Simulation summary

With Boltzmann equation in r2SCAN+U, we obtain for wolframite-type MgWO4 (P2/c) a wave-like tunneling fraction of the lattice thermal conductivity at 300 K from the Boltzmann transport equation with r2SCAN+U of 4.00 %, a lattice thermal conductivity anisotropy κ_max/κ_min at 300 K (r2SCAN+U, BTE) of 1.90, a lattice thermal conductivity along the least conductive direction at 300 K (BTE, r2SCAN+U) of 5.56 W/m-K, a mean relative phonon linewidth at 300 K (BTE, r2SCAN+U) of 1.60 % and an average lattice thermal conductivity at 300 K (r2SCAN+U) of 7.70 W/m-K.
Calculations on orthorhombic ZnAlPS (#25) with r2SCAN+rVV10 yield a net spin moment of 0.00 μB/atom.
Calculations on pyroxene CaZnGe₂O₆ with r2SCAN with independent particles and HSE06's gap, at 589 nm yield a birefringence at 589 nm (if below the direct band gap) of 0.045 and a real part of the refractive index at 589 nm (provided the direct gap exceeds the photon energy) of 1.82.
With a photodiode's simulation (drift-diffusion, with HSE06's gap and carriers and r2SCAN+rVV10's spectrum), we obtain for 2H-molybdenum(IV) telluride a photodiode 3 dB bandwidth of 23.39 GHz, a bandwidth-efficiency product of 23.35 GHz, a saturation current density J_sat of 2112.4 A/cm² and a quantum efficiency η at λ = 850 nm of 100 %.
Calculations on the (201) face of cubic Nb₁₃In₃ intermetallic (#202) with DFT (r2SCAN) yield a work function φ of 4.08 eV.
Calculations on monoclinic Li₂FeScSi₄O₁₂ (#5) with r2SCAN+U yield an atomic volume of 10.8 Å3/atom.
With DFT (r2SCAN), we obtain for the (101) face of orthorhombic Ca₃GaAs₃ (calcium gallium arsenide) (#62) a surface energy per unit area of 0.67 J/m2.
Calculations on the (101̄0) face of C40 tantalum digermanide with DFT (r2SCAN) yield a work function φ of 4.27 eV.
With HSE06 with independent particles, at long wavelengths, we obtain for R-phase bismuth iron oxide a HSE06 independent-particle birefringence in the long-wavelength limit of 0.084 and a zero-frequency refractive index n(0) from HSE06 bands in the IPA of 2.39. In experiments on it, the size of the birefringence is 0.34 (at 550 nm, optically negative, 297 K, retardation measured on an oblique cut). In experiments on BiFeO3 (R3c), the refractive index is 3.22 (at 600 nm, 298 K, polycrystalline film, graded-index model, spectroscopic ellipsometry).
Calculations on monoclinic Ba₃MoO₆ (barium molybdenum oxide) (#14) with hybrid DFT (HSE06) yield a theoretical band-gap energy of 3.58 eV.
With DFT (r2SCAN), we obtain for the (110) face of orthorhombic Cs₂Te₅ (cesium telluride) (#63) a surface energy per unit area of 0.14 J/m2.
With DFT (r2SCAN), we obtain for monoclinic ScSbS₃ (#11) a ρ of 3.61 g cm⁻³, an energy relative to the most stable decomposition products of 46 meV per atom and a crystal binding energy relative to isolated atoms of 4.29 eV atom⁻¹.